ordered MgSb0.5As1.5 (space group C2, No. 5) by DFT-r2SCAN => hole effective mass (harmonic mean over directions) 0.350 mₑ, highest zone-center phonon frequency of the computed cell 280.6 cm^-1, energy relative to the composition-weighted average of MgAs2 and MgSb2 in their I4122 forms 6.194 meV/atom
Mn2BaSbAs (space group I4mm, No. 107) by DFT-r2SCAN (remark: not the ground state; doubtful: it relaxed to a cell whose proportions differ from the given one's by over 8%) => volume 26 Å3/atom
ZrKF5 (space group Immm, No. 71), (001) in-plane biaxial strain of -1.5% by DFT-r2SCAN => volume 20 Å3/atom [experiment: unstrained ZrKF5 (P-1): volume 13.64 Å³/atom (293 K, diffraction)]
palladium monotelluride (space group R3m, No. 160) by optB88-vdW => density of states within about 0.2 eV of the Fermi energy 0.464 states/eV per atom
InZn3 (space group R-3m, No. 166) by DFT-r2SCAN => lattice parameter a 3.103 Å, lattice parameter c 25.39 Å, density ρ 7.317 g cm⁻³, average nearest-neighbour interatomic distance 2.701 Å
CdAu2 (space group Immm, No. 71) by PET-OMAD-S (machine-learned potential) => bulk modulus K 123 GPa
Ga3Ge (space group Fm-3m) by DFT-PBEsol => volume 18 Å3/atom
HfAuCu4 (space group F-43m) by DFT-r2SCAN (remark: without LO-TO splitting) => maximum zone-center phonon frequency (no LO-TO splitting) 339 cm^-1
Al3AgSc4 (space group Pmmm, No. 47) by DFT-PBEsol => bulk modulus K 84 GPa
Cu4LiRh (space group F-43m, No. 216) by MS-B86bl => ΔEf 0.1 eV atom⁻¹
argyrodite Li6PO5Cl by DFT-PBEsol (remark: without LO-TO splitting) => maximum zone-center phonon frequency (no LO-TO splitting) 1018 cm^-1
Hg4BeS3Te2 (space group R3m, No. 160) by DFT-PBEsol (remark: doubtful: the cell is unstable against strain in DFT) => second-order elastic constant C11 -24.16 GPa, second-order elastic constant C12 130.2 GPa, second-order elastic constant C13 41.74 GPa, second-order elastic constant C33 100.7 GPa, second-order elastic constant C44 11.71 GPa